Compound, Space group, System, Functional, Result, observed
YSc(BO3)2, R-3, -, AFQMC on cohesion (with the RPA's size correction), E_coh (AFQMC) 7.06 eV atom⁻¹; fraction of the cohesive energy due to electron correlation 27 %, -
MnFe6In4AlO18, Amm2, -, r2SCAN+U+rVV10, "energy gain ΔE of the lowest spin order identified, collinear or noncollinear, vs. the candidate's own order 1.3 meV per magnetic atom; energy lowering due to spin noncollinearity with the structure frozen 0.7 meV per magnetic atom; energy gain of noncollinear order over the lowest collinear state 0.0 meV per magnetic atom; stabilisation energy of non-coplanar magnetic order with respect to the lowest-energy planar or collinear order 0.0 meV per magnetic atom; ΔE = E(FM) − E(lowest order, noncollinear included) 164 meV per magnetic atom; magnetization allowing for noncollinear spins 0.00 T", -
Gd2Si2O7, P21/c, -, HSE, computed minimum direct band gap 6.43 eV; computed E_gap with SO coupling 6.27 eV, -
Sr2MoOS3, Pnma, -, r²SCAN, maximum local magnetic moment 0.70 μ_B; μ0M 0.00 T; energy gain of the FM state over the most stable alternative spin configuration -19 meV per magnetic atom, -
Ag2BiGeO5, P-1, -, r2SCAN+rVV10, formation energy from the elements -1.03 eV atom⁻¹, -
Al2Hf3N5 (aluminum hafnium nitride), R3m, -, r²SCAN, formation energy from the elements -1.67 eV atom⁻¹, -
MnIrSi, Pnma, (100) surface, r²SCAN, workfunction 3.94 eV, -
Er(OH)Se, Pnma, -, r2SCAN+rVV10, formation energy from the elements -2.21 eV atom⁻¹, -
SrLa3SbSe4, P4/nmm, -, r²SCAN, cell volume per atom 29.2 Å3/atom, -
AlTa3N6 (aluminum tantalum nitride), P21/c, -, r²SCAN, crystallographic density Dx 8.50 g/cc; ΔE vs. competing phases 113 meV/atom; cohesive energy 6.85 eV atom⁻¹, -
Ti-In-Sn compound TiIn2Sn, Pmn21, -, r²SCAN, cell volume per atom 22.5 Å3/atom, -
Cd4P2IBr, I-42m, -, r2SCAN+rVV10, cell volume per atom 30.0 Å3/atom, -
SrMg2In2N4 (strontium magnesium indium nitride), P-3m1, -, r²SCAN, crystallographic density Dx 5.30 g/cc; cohesive energy 3.83 eV atom⁻¹, -
Sr2WO4S, P2/c, -, r²SCAN, cell volume per atom 19.4 Å3/atom, -
rock salt CsF, -, -, r²SCAN, net magnetic moment μ 0.00 Bohr magnetons per atom, -
Li3Mn(CO3)3, Ama2, -, r2SCAN+U, formation energy from the elements -1.86 eV atom⁻¹, -
NiFe3O5F, C2, -, r2SCAN+U, B0 194 GPa, -
ErNi2ScO5, P-1, -, r2SCAN+U, crystallographic density Dx 7.16 g/cc; ΔE vs. competing phases 41 meV/atom, -
Ba6Ni3O11 (barium nickel oxide), Immm, -, r²SCAN, crystallographic density Dx 6.37 g/cc; ΔE vs. competing phases 41 meV/atom; cohesive energy 5.05 eV atom⁻¹; total DOS at the Fermi energy 0.21 per eV per atom, -
Cu3PdSbSe5, P4mm, -, r2SCAN+rVV10, cell volume per atom 19.6 Å3/atom, -
AlSn2Se5F, P2/m, -, r2SCAN+rVV10, formation energy from the elements -1.02 eV atom⁻¹, -
V-Mo-Cr compound VMo2Cr, P4/nmm, no spin, r²SCAN, crystallographic density Dx 8.77 g/cc; cohesive energy 4.83 eV atom⁻¹; total DOS at the Fermi energy 0.55 per eV per atom, -
AuSn2SiAs3, Cm, -, r2SCAN+rVV10, crystallographic density Dx 6.56 g/cc; ΔE vs. competing phases 105 meV/atom; cohesive energy 3.55 eV atom⁻¹; total DOS at the Fermi energy 0.24 per eV per atom, -
Cr(OH)Cl2, C2/c, -, r2SCAN+U, crystallographic density Dx 2.74 g/cc, -
Ca2Y2O5 (calcium yttrium oxide), C2/m, -, r²SCAN, computed minimum direct band gap 4.00 eV, -
BaYGe2 (barium yttrium germanide), Cmcm, -, r²SCAN, cell volume per atom 28.2 Å3/atom, -
NiGe2O6, P42/mnm, -, r2SCAN+U, shear elastic modulus 134 GPa; E 342 GPa, -
MgAu2S2 (magnesium gold sulfide), P3121, -, r2SCAN+rVV10, net magnetic moment μ 0.00 Bohr magnetons per atom, -
Y3CuAs2O2, C2/m, -, r2SCAN+rVV10, cell volume per atom 18.4 Å3/atom, -
K2NiF4-type Ba2ZrO4, -, -, "diffusion Monte Carlo on cohesion (with LDA's fixed nodes, against r2SCAN)", change in cohesive energy on going from DFT to diffusion QMC 0.02 eV atom⁻¹, -
Y-Ni compound YNi2, Cmcm, -, r²SCAN, cell volume per atom 15.9 Å3/atom, YNi2 (Fd-3m): volume 15.04 Å³/atom (diffraction)
V4O5 (vanadium oxide), I4/m, -, r²SCAN, cell volume per atom 10.0 Å3/atom, -